r2SCAN meta-GGA predicts that CsTlCl₃ (cesium thallium trichloride) [Fm3̄m, No. 225] ((001)-plane biaxial strain: -3%) has a cell volume per atom of 33.2 Å^3/atom.

PET-OMat-S (machine-learned potential) gives Al1 Ga2 N2 Sb1 [P3m1, No. 156] a cell volume per atom of 18.0 Å^3/atom.

PET-OMat-S (machine-learned potential) predicts that Fe3 Mn1 [P4/mmm, No. 123] has a cell volume per atom of 11.2 Å^3/atom.

MACE-MPA-0 (machine-learned potential) predicts that fluorite-type niobium dihydride [Fm3̄m, No. 225] has a cell volume per atom of 7.9 Å^3/atom. When it is measured, the volume is 7.92 Å³/atom (diffraction).

DFT (PBEsol) predicts that C1 N1 Y1 [C2/m, No. 12] has a cell volume per atom of 13.7 Å^3/atom.

PBE+D3(BJ) predicts that Au1 Ga3 [Fm3̄m, No. 225] has a cell volume per atom of 17.7 Å^3/atom.

PET-MAD-S 1.6 (machine-learned potential) gives orthorhombic antiperovskite Ca₃NAs a cell volume per atom of 21.3 Å^3/atom. As measured, it has a volume of 21.54 Å³/atom (diffraction).

DFT (PBE) predicts that Nb1 Si4 Ti1 [F222, No. 22] ((010)-plane biaxial strain: -1.2%) has a cell volume per atom of 14.2 Å^3/atom.

PBE+D3(BJ) predicts that In2 S1 Se2 [P3m1, No. 156] (3 GPa) has a cell volume per atom of 22.9 Å^3/atom.

GFN1-xTB (tight binding) gives γ-trisilicon tetranitride [Fd3̄m, No. 227] ((110)-plane biaxial strain: +0.8%) a cell volume per atom of 9.1 Å^3/atom. When unstrained Si3N4 (P63/m) is measured, the volume is 10.39 Å³/atom (150 K, diffraction).

vdW-DF gives ordered MoS₀.₂₅Se₁.₇₅ [Cm, No. 8] (2 GPa) a cell volume per atom of 21.6 Å^3/atom.

PET-OMAD-S (machine-learned potential) predicts that Bi1 Ga1 Ge1 Te4 [I4̄m2, No. 119] has a cell volume per atom of 29.1 Å^3/atom.

DFT-LDA predicts that ordered CoS₀.₅Se₀.₅ [P4mm, No. 99] has a cell volume per atom of 15.6 Å^3/atom.

DFT (PBE) predicts that ordered Ga₀.₆₂₅Al₀.₃₇₅N [Cm, No. 8] ((001)-plane biaxial strain: +2.4%) has a cell volume per atom of 11.8 Å^3/atom.

rev-vdW-DF2 gives trigonal tellurium ((0001)-plane biaxial strain: +1.6%) a cell volume per atom of 34.1 Å^3/atom. When unstrained Te (P3121) is measured, the volume is 33.94 Å³/atom (diffraction).

PET-MAD-S 1.6 (machine-learned potential) gives RuO₂ (ruthenium oxide) [P4₂/mnm, No. 136] a cell volume per atom of 10.4 Å^3/atom. In experiments on it, the volume is 10.46 Å³/atom (diffraction).

DFT (PBE) predicts that ordered Hf₀.₅Zr₀.₅N [Pmmn, No. 59] has a cell volume per atom of 12.0 Å^3/atom.

DFT (PBE) predicts that Rb1 S2 Y1 [R3̄m, No. 166] ((112̄0)-plane biaxial strain: +1%) has a cell volume per atom of 28.1 Å^3/atom. Measurements on unstrained Rb1 S2 Y1 (R-3m) find a volume of 26.95 Å³/atom (302 K, diffraction).

PET-MAD-S 1.6 (machine-learned potential) gives ordered W₀.₂₅Mo₀.₇₅N [P3̄m1, No. 164] (under uniaxial strain of -0.75% in the [0001] direction) a cell volume per atom of 10.0 Å^3/atom.

MACE-MPA-0+D3(BJ) (machine-learned potential) predicts that ordered AlIn₀.₅Ga₀.₅O₃ [R3, No. 146] has a cell volume per atom of 9.9 Å^3/atom.

DFT-LDA gives ordered Tm₂Cd₀.₅Hg₀.₅S₄ [F4̄3m, No. 216] a cell volume per atom of 23.4 Å^3/atom.

GFN1-xTB (tight binding) gives bcc copper a cell volume per atom of 14.1 Å^3/atom. When Cu (Fm-3m) is measured, the volume is 11.83 Å³/atom (diffraction).

DFT (PBE) predicts that ScZrCo2In [Cmmm] (at 2.5 GPa) has a cell volume per atom of 16.8 Å^3/atom.

DFT (PBEsol) predicts that GaAs [P63/mmc] has a cell volume per atom of 19.2 Å^3/atom. Experiment gives GaAs (F-43m) a volume of 22.59 Å³/atom (diffraction).